PdGeS<sub>4</sub> in P2/m was studied in LDA, where its V/N equals 18.6 Å3/atom.

zinc-blende GaAs (ε_[111] = +3.6%, uniaxial) was studied in PET-OMat-S+D3(BJ) (machine-learned potential), where its V/N equals 23.5 Å3/atom. Experimentally, unstrained GaAs (F-43m) has a volume of 22.59 Å³/atom (diffraction).

SnCSi in Imm2 was studied in r2SCAN, where its V/N equals 17.1 Å3/atom.

CuSiAsO in R3m was studied in r2SCAN, where its V/N equals 16.0 Å3/atom.

Within HSEsol, Mg3ZnCd in Imm2 is found to have a V/N of 20.7 Å3/atom.

CuInGeS4 in I-4 (+2% biaxial strain in the (100) plane) was studied in PBEsol, where its V/N equals 22.2 Å3/atom.

Within HSE06, orthorhombic Cu2GeSe3 in Imm2 is found to have a V/N of 21.9 Å3/atom. Experimentally, Cu2GeSe3 (Cc) has a volume of 21.48 Å³/atom (293 K, diffraction).

ordered Zr<sub>0.5</sub>Ti<sub>1.5</sub>PbO<sub>2</sub> in Amm2 was studied in r2SCAN+rVV10, where its V/N equals 15.2 Å3/atom.